PBE predicts that CoCuSi2 (Pmn21) has a ΔH$_{f}$ of -0.20 eV per atom. PBEsol predicts that CoVO$_{4}$ (Cmmm) has a distance from V to its farthest first-shell neighbor of 1.879 angstrom. optB88-vdW gives BN (Fmm2) (-3.6% biaxial strain parallel to (010), zero out-of-plane strain) (remark: without LO-TO splitting) a highest optical phonon frequency at Γ of 1569 cm^-1. When unstrained BN (hexagonal layered (h-BN), P63/mmc) is measured, the highest zone-centre phonon is 1365 cm⁻¹ (powder, Raman spectroscopy). PET-OMat-S (machine-learned potential) predicts that Ta$_{2}$VC$_{3}$ (Immm) (under biaxial strain of -1.5% in the (100) plane) has an energy difference ΔE with respect to the unstrained lattice of 9.047 meV atom⁻¹ and an average in-plane normal stress (+ tensile, − compressive) of -9.326 GPa. HSE06@PBE predicts that CdSe (P3$_{2}$21) has a calculated electronic band gap of 1.05 eV. In the lab, CdSe (hexagonal (α)) shows a band gap of 1.7 eV (direct). HSE06@PBE gives a nanosheet of GaS a calculated minimum direct energy gap of 3.867 eV. r²SCAN predicts that NaFeO$_{2}$ (C2/m) ([001] axis strained by +2%, remaining dimensions unchanged) (remark: doubtful) has an energy difference ΔE with respect to the unstrained lattice of 2.318 meV atom⁻¹ and a uniaxial stress (tension positive) of 3.852 GPa. AM05 gives LaLuTaNbO$_{8}$ (P2) a CBM effective mass of 2.51 m0. PBEsol predicts that Ti3Nb2Cr3N8 (Pm) (+2.4% biaxial strain in the (010) plane) has a density of states N(E) averaged over approximately E$_{F}$ ± 0.4 eV of 0.455 states/eV per atom, a degree of spin polarisation around E$_{F}$ of 1.95 %, a largest local magnetic moment (spin contribution) of 1.939 Bohr magnetons, an energy difference ΔE with respect to the unstrained lattice of 16.75 meV atom⁻¹ and an average in-plane normal stress (+ tensile, − compressive) of 11.71 GPa. LDA gives a nanosheet of GaSe a mean 2D Young's modulus of 73.24 N/m. PET-MAD-S 1.6 (machine-learned potential) gives rhombohedral perovskite KNbO$_{3}$ ([0001] axis strained uniaxially by -1%) an energy difference ΔE with respect to the unstrained lattice of 0.729 meV atom⁻¹ and a uniaxial stress (tension positive) of -1.835 GPa. MACE-MPA-0 (machine-learned potential) gives NiPtRuSi₆ (No. 44) a cell volume per atom of 15.0 Å^3/atom.